Calculated properties

crystal & symmetry & theory & result & experiment \\
\hline
Cs$_2$N$_5$(N$_3$) & Imm2, No. 44 & HSE06 & net magnetization 0.00 μB/atom & - \\
Bi4O5Se & C2/m & PBEsol & D$_{calc}$ 9.39 g/cm^3 & - \\
BaBe$_2$Se$_3$ & Cmcm, No. 63 & r2SCAN & formation energy -1.38 eV per atom & - \\
Cs$_2$IrBr$_6$ & Fm$\bar{3}$m, No. 225 & r2SCAN+rVV10 & largest atomic magnetic moment 0.53 Bohr magnetons; magnetic polarization J 0.04 T; modulus of the electron spin polarization P(E$_F$) 100 %; energy gain of the FM state over the most stable alternative spin configuration 18 meV per magnetic atom & - \\
RbMg2Se2Br & Imm2 & r2SCANh & theoretical minimum vertical gap between the valence and conduction bands 3.91 eV; D$_{calc}$ 3.37 g/cm^3; formation energy with respect to competing phases 85 meV atom⁻¹ & - \\
Sr2As2O2Se3 & C2 & HSE06 & theoretical bandgap energy 2.02 eV & - \\
K$_2$Fe$_2$Cr$_3$O$_9$ & P$\bar{3}$m1, No. 164 & r2SCAN+U & D$_{calc}$ 3.92 g/cm^3; formation energy with respect to competing phases 31 meV atom⁻¹; density of states at the Fermi level 0.13 per eV per atom & - \\
rock-salt NbC & Fm$\bar{3}$m, No. 225 & PBE & D$_{calc}$ 7.72 g/cm^3; crystal binding energy relative to isolated atoms 7.97 eV per atom; density of states at the Fermi level 0.37 per eV per atom & density 7.8 g/cm³ (298 K), cohesive energy 8.25 eV per atom (NaCl type) \\
rhombohedral β-CuSCN & - & r2SCAN & D$_{calc}$ 2.98 g/cm^3; formation energy with respect to competing phases 286 meV atom⁻¹; crystal binding energy relative to isolated atoms 4.68 eV per atom & CuSCN (phase not stated): density 2843 kg/m³ (298 K) \\
Gd$_2$O$_3$ & Pnma, No. 62 & r2SCAN & volume per atom 14.9 Å³ per atom & Gd2O3 (Ia-3): volume 15.70 Å³/atom (diffraction) \\
Mn$_2$Mo$_2$O$_9$ & R$\bar{3}$, No. 148 & r2SCAN+U & formation energy -1.86 eV per atom & - \\
MnTcI$_2$Br$_4$ & C2, No. 5 & r2SCAN+U & largest atomic magnetic moment 4.53 Bohr magnetons; magnetic polarization J 0.00 T; energy gain of the FM state over the most stable alternative spin configuration -12 meV per magnetic atom & - \\
TlCu$_2$S$_2$ & I4/mmm, No. 139 & HSEsol & D$_{calc}$ 7.17 g/cm^3; formation energy with respect to competing phases 34 meV atom⁻¹ & - \\
Mg$_2$Co$_2$O(OH)$_7$ & P1, No. 1 & r2SCAN & formation energy -1.51 eV per atom & - \\
LiInSn$_2$ & P4$_3$2$_1$2, No. 96 & r2SCAN & volume per atom 25.4 Å³ per atom & - \\
CaCrF$_5$ & C2/c, No. 15 & PBE & volume per atom 14.6 Å³ per atom & volume 14.11 Å³/atom (diffraction) \\
CrSCl & I41md & PBE & volume per atom 20.4 Å³ per atom & - \\
AcAl$_2$Sn$_2$ & I4/mmm, No. 139 & r2SCAN & volume per atom 26.7 Å³ per atom & - \\
LiPSO$_6$ & P1, No. 1 & r2SCAN & net magnetization 0.00 μB/atom & - \\
Cs$_2$PtAs$_2$ & Cmcm, No. 63 & HSEsol & theoretical minimum vertical gap between the valence and conduction bands 1.71 eV; D$_{calc}$ 6.14 g/cm^3; formation energy with respect to competing phases -50 meV atom⁻¹ & - \\
PbThF$_6$ & P321, No. 150 & r2SCAN+rVV10 & volume per atom 14.2 Å³ per atom & - \\
EuAgSb & P6$_3$/mmc, No. 194 & r2SCAN & D$_{calc}$ 7.79 g/cm^3; formation energy with respect to competing phases -68 meV atom⁻¹; crystal binding energy relative to isolated atoms 3.39 eV per atom; density of states at the Fermi level 0.12 per eV per atom & - \\
BiHgO$_2$I & Pnma, No. 62 & HSE06 & theoretical minimum vertical gap between the valence and conduction bands 2.40 eV & - \\
RbIBr$_2$ & Pnma, No. 62 & HSE06 & theoretical bandgap energy 3.02 eV & - \\
Sr$_2$GdBiO$_6$ & P2$_1$/c, No. 14 & r2SCAN & theoretical minimum vertical gap between the valence and conduction bands 2.78 eV & - \\
LiLaSnP$_2$ & R3m, No. 160 & r2SCAN & formation energy -0.95 eV per atom & - \\
Li$_5$AuO$_4$ & C2/m, No. 12 & r2SCAN & volume per atom 10.1 Å³ per atom & - \\
YZr$_2$SbO$_4$ & P4/mmm, No. 123 & r2SCAN & net magnetization 0.00 μB/atom & - \\
LiInSi$_2$O$_6$ & Cc, No. 9 & r2SCAN & volume per atom 19.5 Å³ per atom & LiInSi2O6 (C2/c): volume 11.19 Å³/atom (diffraction) \\
Rb3Mn2OsH9 & R-3m & r2SCAN+rVV10 & volume per atom 14.3 Å³ per atom & - \\
montebrasite (LiAl(PO$_4$)(OH)) & - & r2SCAN+rVV10 & net magnetization 0.00 μB/atom & - \\
AmIn & P4/mmm, No. 123 & r2SCAN & net magnetization 0.00 μB/atom & - \\